Calculated properties

Crystal  Space group  System  Method  Remark  Result  lab value
Sc2Se2Te  Immm  -0.5% biaxial strain in the (001) plane  DFT (r2SCAN)  -  hole mass (harmonic mean over directions) 0.252 m_e; energy relative to the unstrained cell 0.534 meV/atom; mean in-plane stress, positive in tension -0.635 GPa  -
CBr3F3Ge  C2/m  -  rVV10  -  hole mass (harmonic mean over directions) 1.846 m_e  -
CdAs2  I4122  +0.8% biaxial strain in the (100) plane  GLLB-SC  doubtful  hole mass (harmonic mean over directions) 0.210 m_e  unstrained CdAs2 (I4122): hole mass 0.346 m_e (in the basal plane, cyclotron resonance)
MgGeO3  P4mm  -  DFT (PBEsol)  doubtful  hole mass (harmonic mean over directions) 1.177 m_e  -